Simulation summary

According to SevenNet-0 (machine-learned potential), NiRhCo (P3m1) has a stiffness matrix element C44 of 58.09 GPa, a largest normal-mode wavenumber at the simulation cell's Brillouin-zone center of 284.3 1/cm, a Poisson's ratio ν_H in the Hill approximation of 0.364, a longitudinal wave speed c_L in a polycrystal of 5.785 km/s, a v_t (polycrystal) of 2.677 km/s and a Debye temperature from elastic constants of 389.3 K.
Measurements on RuAl (Pm-3m) find a Poisson's ratio of 0.28 (polycrystal, experimental column of Table 8). At the r2SCAN+rVV10 level, B2 RuAl (No. 221) shows a stiffness matrix element C44 of 139.4 GPa, a Poisson's ratio ν_H in the Hill approximation of 0.272, a longitudinal wave speed c_L in a polycrystal of 6.928 km/s, a v_t (polycrystal) of 3.875 km/s and a Debye temperature from elastic constants of 543.7 K.
At the PET-OMAD-S (machine-learned potential) level, Ta2NbMoC2 (P3m1) shows a stiffness matrix element C44 of 64.95 GPa, a Poisson's ratio ν_H in the Hill approximation of 0.318, a longitudinal wave speed c_L in a polycrystal of 5.478 km/s, a v_t (polycrystal) of 2.828 km/s and a Debye temperature from elastic constants of 398.0 K.
At the PET-OMat-S (machine-learned potential) level, Ta2RuCu (No. 99) shows a stiffness matrix element C44 of 103.1 GPa, a Poisson's ratio ν_H in the Hill approximation of 0.340, a longitudinal wave speed c_L in a polycrystal of 4.660 km/s, a v_t (polycrystal) of 2.295 km/s and a Debye temperature from elastic constants of 307.0 K.
At the MACE-MPA-0 (machine-learned potential) level, Fe4RhCo3 (P4/mmm) shows a stiffness matrix element C44 of 135.6 GPa.
According to PBEsol, ordered Sc0.5Ga0.5N (No. 123) (on the lattice of ScAlN2) has a stiffness matrix element C44 of 162.7 GPa.
At the PET-OMat-S (machine-learned potential) level, Al2PN (No. 160) shows a stiffness matrix element C44 of 55.10 GPa, a Poisson's ratio ν_H in the Hill approximation of 0.269, a theoretical Vickers hardness (H_v, empirical model) of 9.092 GPa, a longitudinal wave speed c_L in a polycrystal of 8.398 km/s, a v_t (polycrystal) of 4.723 km/s and a Debye temperature from elastic constants of 631.4 K.
At the PET-OMat-S+D3(BJ) (machine-learned potential) level, hexagonal La2O3 shows a stiffness matrix element C44 of 59.68 GPa.
As measured, Pd (Fm-3m) has a C44 of 71.7 GPa (single crystal, 300 K, adiabatic), a Poisson's ratio of 0.39 (296 K, annealed), a longitudinal speed of sound of 4.57 km/s (ultrasonic), a transverse speed of sound of 2.005 km/s (cubic, 0 K) and a Debye temperature of 273 K (bulk value). At the PW91 level, Pd (Fm-3m) shows a stiffness matrix element C44 of 63.86 GPa, a Poisson's ratio ν_H in the Hill approximation of 0.391, a longitudinal wave speed c_L in a polycrystal of 4.358 km/s, a v_t (polycrystal) of 1.845 km/s and a Debye temperature from elastic constants of 250.2 K.
According to PBE, ordered InAs0.5Sb0.5 (No. 115) (remark: doubtful) has a stiffness matrix element C44 of 26.74 GPa, a Poisson's ratio ν_H in the Hill approximation of 0.302, a theoretical Vickers hardness (H_v, empirical model) of 2.956 GPa, a longitudinal wave speed c_L in a polycrystal of 3.571 km/s, a v_t (polycrystal) of 1.901 km/s and a Debye temperature from elastic constants of 197.8 K.
At the Stillinger-Weber (force field) level, Cd3ZnSe2Te2 (No. 156) shows a stiffness matrix element C44 of 19.15 GPa, a Poisson's ratio ν_H in the Hill approximation of 0.305, a longitudinal wave speed c_L in a polycrystal of 3.664 km/s, a v_t (polycrystal) of 1.941 km/s and a Debye temperature from elastic constants of 209.8 K.
At the PET-OMAD-S (machine-learned potential) level, MgCd3S2Te2 (P3m1) shows a stiffness matrix element C44 of 13.42 GPa, a Poisson's ratio ν_H in the Hill approximation of 0.361, a longitudinal wave speed c_L in a polycrystal of 3.695 km/s, a v_t (polycrystal) of 1.724 km/s and a Debye temperature from elastic constants of 188.8 K.
In the lab, Au (Fm-3m) shows a C44 of 42.4 GPa (fcc, single crystal, 300 K), a Poisson's ratio of 0.44 (polycrystal, 295 K), a longitudinal speed of sound of 3240 m/s, or 3.24 km/s (293 K, hard-drawn), a transverse speed of sound of 1.2 km/s (approximate) and a Debye temperature of 170 K (fcc). According to PBEsol, fcc Au has a stiffness matrix element C44 of 35.26 GPa, a Poisson's ratio ν_H in the Hill approximation of 0.435, a longitudinal wave speed c_L in a polycrystal of 3.285 km/s, a v_t (polycrystal) of 1.111 km/s and a Debye temperature from elastic constants of 146.4 K.
According to PET-OMat-S (machine-learned potential), NaTiNBr (No. 160) has a stiffness matrix element C44 of 22.87 GPa, a Poisson's ratio ν_H in the Hill approximation of 0.274, a longitudinal wave speed c_L in a polycrystal of 5.273 km/s, a v_t (polycrystal) of 2.942 km/s and a Debye temperature from elastic constants of 382.1 K.
At the GFN1-xTB (tight binding) level, ordered InP0.8As0.2 (No. 160) shows a stiffness matrix element C44 of 19.64 GPa.
At the PET-OMat-S (machine-learned potential) level, Co3Cu3Sb2 (P4mm) shows a stiffness matrix element C44 of 50.21 GPa.
According to PET-OMat-S+D3(BJ) (machine-learned potential), rhombohedral Sb2Se3 (R-3m) has a stiffness matrix element C44 of 24.03 GPa.
At the PET-OMAD-S (machine-learned potential) level, BaCaPd4Sb4 (I4/mmm) shows a stiffness matrix element C44 of 17.58 GPa, a Poisson's ratio ν_H in the Hill approximation of 0.342, a longitudinal wave speed c_L in a polycrystal of 3.674 km/s, a v_t (polycrystal) of 1.801 km/s and a Debye temperature from elastic constants of 210.4 K.
According to PBEsol, GeNiSi (No. 216) has a stiffness matrix element C44 of 50.39 GPa, a Poisson's ratio ν_H in the Hill approximation of 0.363, a longitudinal wave speed c_L in a polycrystal of 5.564 km/s, a v_t (polycrystal) of 2.579 km/s and a Debye temperature from elastic constants of 357.5 K.
According to PET-MAD-S 1.6 (machine-learned potential), ZnTiBr6 (No. 148) has a stiffness matrix element C44 of 13.92 GPa, a Poisson's ratio ν_H in the Hill approximation of 0.269, a longitudinal wave speed c_L in a polycrystal of 3.205 km/s, a v_t (polycrystal) of 1.801 km/s and a Debye temperature from elastic constants of 200.3 K.
According to SevenNet-l3i5 (machine-learned potential), MgCdZn2O4 (No. 156) has a stiffness matrix element C44 of 25.98 GPa.
At the PET-OMAD-S (machine-learned potential) level, Ir2GaBi (No. 187) shows a stiffness matrix element C44 of 81.61 GPa, a Poisson's ratio ν_H in the Hill approximation of 0.368, a longitudinal wave speed c_L in a polycrystal of 3.728 km/s, a v_t (polycrystal) of 1.702 km/s and a Debye temperature from elastic constants of 215.1 K.
According to PET-OMat-S (machine-learned potential), LaNi3Sn2 (P6/mmm) has a stiffness matrix element C44 of 46.72 GPa, a Poisson's ratio ν_H in the Hill approximation of 0.307, a longitudinal wave speed c_L in a polycrystal of 4.445 km/s, a v_t (polycrystal) of 2.347 km/s and a Debye temperature from elastic constants of 294.3 K.
At the Stillinger-Weber (force field) level, Hg2SSe (P63mc) shows a stiffness matrix element C44 of 19.19 GPa, a Poisson's ratio ν_H in the Hill approximation of 0.340, a longitudinal wave speed c_L in a polycrystal of 3.314 km/s, a v_t (polycrystal) of 1.631 km/s and a Debye temperature from elastic constants of 182.8 K.